Computed values

AgCuGaInSe4 in I-4 / PBE0 / calculated maximum bandgap in the neighbourhood of the Fermi energy: 1.583 eV / calculated energy gap between occupied and unoccupied states: 1.583 eV
ordered In0.5Ga0.5N in Cc / hybrid DFT (HSE06) / calculated maximum bandgap in the neighbourhood of the Fermi energy: 1.637 eV / calculated energy gap between occupied and unoccupied states: 1.637 eV; vs experimental value: In0.5Ga0.5N (alloy, wurtzite, P63mc): band gap 1.75 eV (film, 295 K, optical absorption)
AcCsSSe in R3m, neutral interstitial H, 28-atom simulation cell / hybrid DFT (HSE06) / calculated maximum bandgap in the neighbourhood of the Fermi energy: 1.765 eV / calculated energy gap between occupied and unoccupied states: 1.765 eV / largest local magnetic moment (spin contribution): 0.201 μ_B
WSeTe in Pmmn / hybrid DFT (HSE06) / calculated maximum bandgap in the neighbourhood of the Fermi energy: 1.307 eV / calculated energy gap between occupied and unoccupied states: 1.307 eV